First-principles data

| formula | symmetry | case | experimental value | theory | remark | total magnetic moment per atom [μB per atom] |
|---|---|---|---|---|---|---|
| Pt3Ni intermetallic | P4/mmm, no. 123 | - | - | WC | - | 0.4 |
| RhCoAl2 intermetallic | Pm-3m, no. 221 | - | - | TASK | - | 0.1 |
| CrNiF6 (chromium nickel fluoride) | R-3, no. 148 | -2% (0001) biaxial strain | - | GAM | - | 0.0 |
| MnFeCo4Ga2 intermetallic | R3m, no. 160 | 50% unlike-species pairs, R3m ordering | - | DFT (r2SCAN) | - | 1.3 |
| BaCr2O5 (barium chromium oxide) | Pmmn, no. 59 | [001] axis strained by +4.5%, remaining dimensions unchanged | - | DFT (PBEsol) | - | 0.0 |
| BaLaNiSbO6 | Cm, no. 8 | - | - | DFT (r2SCAN) | - | 0.2 |
| Ru4Co2PtNi intermetallic | Amm2, no. 38 | - | - | DFT (r2SCAN) | - | 0.7 |
| CrCo6Sn | P4/mmm | - | - | DFT (LDA) | - | 0.0 |
| CeYCu4In2 intermetallic | P4/mmm, no. 123 | - | - | DFT (PBEsol) | doubtful | 0.0 |
| NiRh7Pd2 intermetallic | C2, no. 5 | -0.8% (001) biaxial strain | - | hybrid DFT (HSE06) | doubtful: the cells may be in different spin or electronic states, so their differences needn't come from the stated change | 0.8 |
| DyNiSb (dysprosium nickel antimonide) | P42/mmc, no. 131 | - | - | DFT (r2SCAN) | - | 1.6 |
| Cd3Y4Fe2 | P2/m | - | - | hybrid DFT (HSE06) | doubtful: it relaxed to a cell whose proportions differ from the given one's by over 8% | 0.4 |
| HfFe2B2 | I4/mmm | +1.5% biaxial strain in the (001) plane | - | PBEsol+SOC | - | 0.0 |
| Ba3NbFe2S9 (barium niobium iron sulfide) | P-3m1, no. 164 | - | - | hybrid DFT (HSE06) | - | 0.7 |
| Fe7InN2 (iron indium nitride) | P4/mmm, no. 123 | - | - | DFT (PBEsol) | - | 1.2 |
| LaNiCoSn2 | P4/nmm | - | - | r²SCAN+SOC | - | 0.2 |
| MnPt7Si2 (manganese platinum silicide) | I4/mmm, no. 139 | -3% axial strain in the [001] direction | - | WC | - | 0.4 |
| ilmenite nickel(II) titanate | R-3, no. 148 | - | saturation moment per atom = 0.446 μB (in a saturating field, 1.5 K, pulsed-field magnetisation) | PBEsol+SOC | not the ground state | 0.4 |
| NiPd2Fe intermetallic | P4/mmm, no. 123 | +2% (001) biaxial strain | - | MVS | - | 1.2 |
| ZnCrO2 (zinc chromium oxide) | Cmmm, no. 65 | - | - | DFT (PBEsol) | - | 0.0 |
| Hf4Fe3Co | P4/mmm | - | - | TASK | - | 0.4 |
| W2FeB2 | P4/mbm | +1% uniaxial strain along [001] | - | DFT (LDA) | - | 0.3 |
| MnRh intermetallic | Pm-3m, no. 221 | spiral order, spins rotating in 120° steps | - | DFT (PBEsol) | - | 0.0 |
| FeIr3 | Pm-3m | -0.8% uniaxial strain along [001] | - | PBEsol+SOC | - | 0.0 |